Q: What does r2SCAN+SOC give for In₃NAsSb (Imm2)?
A: The near-Fermi-level density of states (DOS, window half-width ≈ 0.4 eV) is 0.167 states/eV per atom.

Q: What does PET-OMat-S (machine-learned potential) give for Ca₂BaBr₆ (P3̄1m)?
A: The min. optical phonon freq. at Γ (imag. as negative) is 22.86 cm-1.

Task: estimate the SG4 result for Cl at the F position (ClF) (site 3 of 4) in TiInTlF₆ (Cm) (on 1 of 24 sublattice sites) (remark: doubtful: it includes the strain energy of another functional's geometry).
Answer: ΔE_sub 2.09 eV

Q: What does HISS give for Co₂LaBP (I4mm)?
A: The near-Fermi-level density of states (DOS, window half-width ≈ 0.4 eV) is 0.320 states/eV per atom.

Task: estimate the DFT-PBEsol result for Sn₂La₄O (I4/mmm).
Answer: near-Fermi-level density of states (DOS, window half-width ≈ 0.2 eV) 1.134 states/eV per atom, GH 25.00 GPa, E_VRH 66.46 GPa, C11 122.3 GPa, C12 41.26 GPa and C13 46.41 GPa

Q: What does DFT-r2SCAN give for Ga substituting for Sn in YRh5SnP2 (P4/mmm) (1 in 4)?
A: The unit-cell edge length a is 4.010 Å, the c-axis length is 8.539 Å, the average distance from the impurity site to the 12 nearest atoms is 2.802 Å and the relative change in volume per atom is -0.873 %.

Q: What does DFT-HSE06 give for Au at the Mo position (AuMo) in A15 IrMo₃ (on 1 of 24 sublattice sites)?
A: The near-Fermi-level density of states (DOS, window half-width ≈ 0.4 eV) is 0.704 states/eV per atom.

Task: estimate the DFT-HSE06 result for VTi₂WC₄(010) (C2/m) (d_slab = 4.5 Å) (remark: doubtful: it includes the strain energy of another functional's geometry).
Answer: E_surf 3.61 J/m2

Task: estimate the DFT-PBEsol result for CoMg₄ (I4/m).
Answer: near-Fermi-level density of states (DOS, window half-width ≈ 0.4 eV) 0.537 states/eV per atom

Q: What does HISS give for ZnCaAsH(112̄0) (R3̄m) (d_slab = 8.2 Å) (remark: doubtful: it includes the strain energy of another functional's geometry)?
A: The E_surf is 0.70 J/m2.

When undoped SrGeOSe2 (orthorhombic, P212121) is measured, the band gap is 3.16 eV.
Q: What does DFT-PBEsol give for La at the Sr position (LaSr) in SrGeOSe₂ (P2₁2₁2₁) (on 1 of 8 sublattice sites)?
A: The computed width of the largest electronic gap close to EF is 1.194 eV and the computed highest occupied to lowest unoccupied eigenvalue gap is 0.063 eV.

Task: estimate the DFT-PBEsol result for a neutral missing Ti atom (VTi) (12-fold site) in CoTi₆S₂ (P31m) (27-atom cell, chemical potentials of the pure elements).
Answer: ΔEf 2.15 eV

Task: estimate the DFT (LDA) result for WTiSi₄(100) (C2/m) (d_slab = 13.6 Å).
Answer: near-Fermi-level density of states (DOS, window half-width ≈ 0.2 eV) 0.539 states/eV per atom

Q: What does DFT-r2SCAN give for a neutral As vacancy (site 4 of 6) in B8PAs6Sb (Cm) (32-atom cell, from the pure elements)?
A: The ΔEf is 5.81 eV.

Task: estimate the DFT-PBEsol result for CuRhZrSi₂(100) (I4̄m2) (d_slab = 3.7 Å).
Answer: near-Fermi-level density of states (DOS, window half-width ≈ 0.2 eV) 0.748 states/eV per atom

Task: estimate the WC result for ZnCuBa₂(101̄0) (P6₃/mmc) (d_slab = 11.5 Å) (remark: doubtful).
Answer: near-Fermi-level density of states (DOS, window half-width ≈ 0.2 eV) 0.717 states/eV per atom

Task: estimate the r2SCAN+rVV10 result for Al₃Ni₇(010) (C2/m) (d_slab = 3.6 Å).
Answer: near-Fermi-level density of states (DOS, window half-width ≈ 0.2 eV) 1.006 states/eV per atom

Task: estimate the DFT-PBEsol result for a neutral missing Sc atom (VSc) in Zn₃PtSc₃Si₂ (P31m) (periodic cell with 27 atoms).
Answer: near-Fermi-level density of states (DOS, window half-width ≈ 0.4 eV) 0.450 states/eV per atom

Experiment gives NdP (Fm-3m) an ordered moment of 1.83 μB (for Nd, powder neutron diffraction).
Task: estimate the DFT-HSE06 result for B1 neodymium phosphide.
Answer: largest on-site spin moment 2.859 μB

Q: What does DFT-HSE06 give for a neutral Sc-on-Ga antisite in Sc3Co2Ga (P4/mmm) (24-atom cell)?
A: The near-Fermi-level density of states (DOS, window half-width ≈ 0.4 eV) is 0.364 states/eV per atom, the spin polarisation near the Fermi level is 41.78 % and the largest on-site spin moment is 1.505 μB.

Q: What does SevenNet-l3i5 (machine-learned potential) give for Sr₂Ba₂P₂O (I4/mmm)?
A: The V/N is 28.8 A^3/atom.

Q: What does sX-LDA give for Si at the Te position (SiTe) in bismuth oxytelluride (Bi₂O₂Te) (I4/mmm) (on 1 of 5 sublattice sites)?
A: The computed width of the largest electronic gap close to EF is 0.543 eV and the computed highest occupied to lowest unoccupied eigenvalue gap is 0.543 eV.

Task: estimate the BEEF-vdW result for a neutral Si-on-Ti antisite defect (Si_Ti) (site 1 of 2) in VTi₂Si₃ (Amm2) (periodic cell with 36 atoms).
Answer: near-Fermi-level density of states (DOS, window half-width ≈ 0.4 eV) 0.637 states/eV per atom

Q: What does DFT-r2SCAN give for Ga at the Ti position (GaTi) in Cr3Si-type PtTi₃ (on 1 of 24 sublattice sites)?
A: The unit-cell edge length a is 5.018 Å, the average distance from the impurity site to the 14 nearest atoms is 2.916 Å and the relative change in volume per atom is -0.305 %.

Q: What does MACE-MPA-0 (machine-learned potential) give for the (100) surface of ZnP2 (Pna21) (18.4 Å film)?
A: The E_surf is 0.58 J/m2.

Q: What does rVV10 give for a 2D sheet of CdAt₂ (R3̄m) (4 ML)?
A: The electron affinity is 4.66 eV.

Task: estimate the DFT-HSE06 result for a neutral Ti-on-Nb antisite defect (TiNb) in AlRu₄Nb₂Ti (R3̄m) (32-atom cell, chemical potentials of the pure elements) (remark: doubtful: it includes the strain energy of another functional's geometry).
Answer: ΔEf -1.35 eV

Task: estimate the DFT-HSE06 result for PdHfSi₂(010) (Pmc2₁) (d_slab = 20.9 Å).
Answer: computed VBM–CBM gap 0.00 eV

Task: estimate the BEEF-vdW result for Mn₂TaHf(110) (P4/mmm) (d_slab = 8.7 Å).
Answer: work function φ 4.63 eV

Task: estimate the HSE06+D3(BJ) result for Cr at the Mn position (CrMn) in CoMnO₄ (C2/m) (on 1 of 6 sublattice sites).
Answer: computed width of the largest electronic gap close to EF 2.231 eV, computed highest occupied to lowest unoccupied eigenvalue gap 2.231 eV, total spin moment per cell 23 μB and largest on-site spin moment 2.778 μB

Task: estimate the DFT-r2SCAN result for Au₄AgBa₂Sb₃ (C222).
Answer: near-Fermi-level density of states (DOS, window half-width ≈ 0.4 eV) 0.290 states/eV per atom

Task: estimate the mBEEF result for the (010) surface of AuAsTe (Cm) (4.0 Å film).
Answer: work function φ 4.09 eV